Calculated properties

tetragonal Sb1 Se1 Th1 (#129) by DFT-PBEsol => B$_{0}$ 88 GPa
cubic Co1 Ni3 Si8 (#221), (111) in-plane biaxial strain of -1.5%, no out-of-plane cell relaxation by GFN1-xTB (tight binding) => strain energy E$_{s}$ 4.890 meV per atom, half-trace of the in-plane stress tensor (compression negative) -3.908 GPa
orthorhombic Mo5 N8 Ti3 (#25), under uniaxial strain of +1.5% in the [001] direction by DFT-PBEsol => density of states N(E) averaged over approximately E$_{F}$ ± 0.4 eV 0.330 states/eV per atom
trigonal Al3 As1 P1 Sb1 (#156), pressurized to 6 GPa by DFT-PBE => volume change -7.690 %
zincblende GaN (#216) by DFT-PBE => volume per atom 11.8 Å³ per atom [measured: GaN (P63mc): volume 11.52 Å³/atom (diffraction)]
LuBiAl2O6 (R32) by SevenNet-0 (machine-learned potential) (remark: without LO-TO splitting) => top zone-centre optical mode 730 1/cm
hexagonal La1 Pt5 (#191), (0001)-plane biaxial strain: +3% by PW91 => density of states N(E) averaged over approximately E$_{F}$ ± 0.2 eV 0.676 states/eV per atom
orthorhombic perovskite LaYO$_{3}$, relaxed from Pna2_1 by DFT-PBEsol (remark: doubtful: it includes the strain energy of another functional's geometry) => enthalpy of formation -3.55 eV atom⁻¹
fluorite CdF2 (Fm-3m) by rev-vdW-DF2 => directional harmonic mean hole mass ⟨1/m$_{h}$*⟩⁻¹ 2.741 m0
orthorhombic Al1 Mn2 O4 (#74), (001) in-plane biaxial strain of +1.5%, no out-of-plane cell relaxation by DFT-PBE => max. atomic spin moment m$_{s}$ 3.590 μ_B, strain energy E$_{s}$ 5.250 meV per atom, half-trace of the in-plane stress tensor (compression negative) 5.093 GPa
CuGaAsBr (I212121), +1.12% shear strain between [100] and [010] by hybrid DFT (HSE06) => calculated minimum direct band gap 1.169 eV
TaVCSn (Pmm2) by LAK => density of states N(E) averaged over approximately E$_{F}$ ± 0.2 eV 0.495 states/eV per atom
tetragonal Ge2 Na1 Zn2 (#139), under uniaxial strain of +2% in the [001] direction by DFT-PBEsol => volume per atom 18.9 Å³ per atom
orthorhombic Cu1 Ga1 S1 Se1 (#24) by DFT-PBEsol => calculated minimum direct band gap 0.409 eV [measured: Cu1 Ga1 S1 Se1 (I-42d): optical gap 1.92 eV (temperature not clearly stated, probably 77 K, absorption)]
orthorhombic Hf1 O8 V2 W1 (#65), NM calculation by DFT-PBE => density of states N(E) averaged over approximately E$_{F}$ ± 0.4 eV 0.784 states/eV per atom, energy difference E − E$_{FM}$ (reference initialized as FM) 346.3 meV per V atom
tetragonal Cr2 Ge1 O6 Pb1 (#99) by DFT-PBE => density of states N(E) averaged over approximately E$_{F}$ ± 0.2 eV 0.386 states/eV per atom, spin polarization near the Fermi level 100 %, max. atomic spin moment m$_{s}$ 2.387 μ_B
MnReS4 (P2/m) by RPBE => net magnetization 0.14 μB per atom
cubic C1 Ge3 Si4 (#215), (111)-plane biaxial strain: +2% by PET-OMat-S (machine-learned potential) => strain energy E$_{s}$ 8.901 meV per atom, half-trace of the in-plane stress tensor (compression negative) 3.822 GPa
Zr4CdSnC2 (P-6m2) by SevenNet-l3i5 (machine-learned potential) => stiffness matrix element C44 43.83 GPa
orthorhombic Al1 As1 Ga1 N1 (#25) by DFT-PBE => calculated density 4.657 g/cm³, average nearest-neighbour interatomic distance 2.115 angstrom, lattice parameter along the a axis 3.533 angstrom, unit cell dimension b 3.671 angstrom, c 5.104 angstrom, As-site bond length averaged over the 4 nearest neighbours 2.398 angstrom
rhombohedral ordered Ge$_{0.25}$Si$_{0.75}$ (#160), (0001)-plane biaxial strain: +1.5% by GW (G0W0 from PBE) => calculated bandgap energy 0.97 eV
tetragonal Bi1 Cu1 O4 Sm1 (#107) by DFT-PBE => density of states N(E) averaged over approximately E$_{F}$ ± 0.2 eV 0.729 states/eV per atom, spin polarization near the Fermi level 86.54 %, max. atomic spin moment m$_{s}$ 4.947 μ_B
TlCu2TaS4 (Ama2), +2.4% biaxial strain in the (001) plane, other dimensions held by DFT-PBE => calculated minimum direct band gap 1.827 eV
cinnabar-type HgSe (#154), fixed HgS cell by PBE+D3(BJ) => polycrystalline shear modulus in the Voigt-Reuss-Hill approximation 19.67 GPa, VRH-averaged elastic modulus E 52.09 GPa, stiffness matrix element C11 71.03 GPa, stiffness matrix element C12 28.79 GPa, stiffness matrix element C13 43.33 GPa [measured: unstrained HgSe (F-43m): shear modulus 14.8 GPa (isotropic average of measured elastic constants)]
Ru2Co (P-62m), on the lattice of Ru2Pt by DFT-PBEsol => net magnetization 0.35 μB per atom
corundum-type Ti2O3 (R-3c) by GFN1-xTB (tight binding) => volume per atom 9.5 Å³ per atom [measured: volume 10.53 Å³/atom (diffraction)]
trigonal Al2 In1 N3 (#156) by PET-OMat-S (machine-learned potential) => volume per atom 12.4 Å³ per atom
trigonal Mo1 S1 Se1 (#164), under uniaxial strain of -1.5% in the [11$\bar{2}$0] direction by GFN1-xTB (tight binding) (remark: doubtful: it relaxed to a cell whose proportions differ from the given one's by over 8%) => volume per atom 18.8 Å³ per atom
rutile HfO2 (P42/mnm) by PW91 (remark: doubtful: it includes the strain energy of another functional's geometry) => enthalpy of formation -3.51 eV atom⁻¹ [measured: HfO2 (phase not stated): formation enthalpy -271 kcal/mol (298 K)]
TiPtSi (Pnma), -4.5% biaxial strain in the (001) plane, other dimensions held by DFT-PBEsol (remark: without LO-TO splitting) => top zone-centre optical mode 512 1/cm
monoclinic ordered CaCd$_{0.5}$Zn$_{0.5}$O$_{2}$ (#6) by DFT (LDA) => CBM effective mass 0.32 m0
rhombohedral Cd1 S1 Sn1 Te1 (#160) by PET-OMat-S (machine-learned potential) => enthalpy of formation -0.35 eV atom⁻¹